First-principles data

| crystal | space group | system | method | remark | result | expt. |
|---|---|---|---|---|---|---|
| W2CrSi2C5 | P3m1 | cell parameters taken from W2HfSi2C5 | HSE12 | - | density of states within about 0.2 eV of the Fermi level 0.168 states/eV per atom; spin polarisation near the Fermi level 39.59 %; largest spin moment on one atom 2.543 μB | - |
| Ta4Mo5 | P-3m1 | - | DFT-PBEsol | - | volume 16.2 Å³/atom | - |
| Ca3La4O9 | R32 | - | DFT (r2SCAN) | - | calculated band gap 3.79 eV | - |
| InVO2 | R-3m | shear strain of +1.5% between the [0001] and [1-100] directions | DFT-PBEsol | - | net magnetic moment 0.42 μB/atom | - |
| beryllium telluride (BeTe) | P4_2/mnm | +2% strain along [110], no Poisson relaxation | DFT (r2SCAN) | - | energy relative to the unstrained cell 2.433 meV/atom; uniaxial stress, positive in tension 1.632 GPa | - |
| ordered BaTe0.75S0.25 | Pm-3m | - | DFT-PBEsol | - | volume 39.6 Å³/atom | - |
| Cs2SI2Cl2Br2 | Fmmm | - | WC | doubtful: it includes the strain energy of another functional's geometry | formation energy -1.02 eV/atom | - |
| Pd5Sn | R32 | - | DFT (r2SCAN) | - | density of states within about 0.2 eV of the Fermi level 0.575 states/eV per atom; Drude plasma energy (mean over directions) 4.736 eV; Drude plasma energy (in the basal plane) 5.186 eV; Drude plasma energy (along c) 3.672 eV; resistivity times mean free path, ρλ (mean over directions) 11.31 10⁻¹⁶ Ω m²; resistivity times mean free path, ρλ (in the basal plane) 9.488 10⁻¹⁶ Ω m² | - |
| Au2ZnSiS4 | Pmn21 | - | hybrid DFT (HSE06) | - | lowest optical phonon at the zone centre (negative if imaginary) -25.81 cm⁻¹ | - |
| LiSr2AgO4 | P4/mmm | -1.5% strain applied along the [001] axis | DFT-PBEsol | - | calculated band gap 0.76 eV | - |
| ordered Sn0.25Ge0.75S2 | P-4 | - | MVS | - | mean electron effective mass 0.90 m_e | - |
| rutile-type iridium dioxide | - | +1% strain applied along the [100] axis | DFT (r2SCAN) | - | lowest optical phonon at the zone centre (negative if imaginary) 180.2 cm⁻¹ | - |
| GaAlB2P4 | Amm2 | - | DFT (LDA) | doubtful | mean electron effective mass 0.48 m_e | - |
| BaCaTiSnO6 | F-43m | - | DFT-PBEsol | doubtful | mean electron effective mass 3.02 m_e | - |
| NaSr2LaS4 | P2/m | - | DFT-PBEsol | - | static dielectric constant 14.0 | - |
| Al3BN2P2 | P-4m2 | - | DFT (r2SCAN) | - | volume 12.8 Å³/atom | - |
| wurtzite InP | P63mc | +1.5% uniaxial strain along [1-100] | TASK | - | calculated smallest direct gap 1.763 eV | InP (P63mc): band gap 1.42 eV (nanostructure, 300 K, photoluminescence) |
| V3CoIr2 | C2/m | - | DFT (r2SCAN) | - | calculated band gap 0.00 eV | - |
| CsAlH2 | Cmcm | - | LAK | - | hole mass (harmonic mean over directions) 0.332 m_e | - |
| AgPbSeI | R3m | cell parameters taken from NaPbSeI | DFT-PBEsol | - | calculated smallest direct gap 1.523 eV | - |
| germania (GeO2) | Ama2 | - | DFT-PBEsol | - | lowest optical phonon at the zone centre (negative if imaginary) 26.63 cm⁻¹ | - |
| ordered Cd0.6Hg0.4S | R3m | -2% strain applied along the [0001] axis | DFT-PBEsol | - | volume 24.8 Å³/atom | - |
| ZrTi2AlB | P4/mmm | - | DFT (r2SCAN) | - | density of states within about 0.2 eV of the Fermi level 0.574 states/eV per atom | - |
| Li2SnGeS4 | I-42m | - | DFT (LDA) | - | calculated band gap 1.62 eV | - |
| Zr2TiPdSi4 | Pm | - | DFT-PBEsol | - | formation energy -0.73 eV/atom | - |
| AuAg | R-3m | - | DFT (r2SCAN) | - | bulk modulus 129 GPa | - |
| Ga2NP | R3m | -1.5% biaxial strain in the (0001) plane | DFT (r2SCAN) | - | strain normal to the (0001) plane 0.717 % | - |
| Cs5AuCl4 | I4/mmm | - | DFT (r2SCAN) | without LO-TO splitting | highest zone-center phonon frequency 135 cm-1 | - |
| Be2HgZnTe4 | Cm | - | hybrid DFT (HSE06) | - | formation energy -0.41 eV/atom | - |
| Cd2OTe | I-42d | - | DFT-PBEsol | without LO-TO splitting | highest zone-center phonon frequency 407 cm-1 | - |
| CaAuZn2Si | I4mm | - | DFT (r2SCAN) | - | density 7.048 g/cm³; mean distance to the nearest neighbour 2.602 Å; lattice constant a 4.126 Å; lattice constant c 10.96 Å; mean distance from the Si site to its 5 nearest neighbours 2.474 Å | - |
| Hf2CoSn3 | Cmmm | - | DFT-PBEsol | - | formation energy -0.09 eV/atom | - |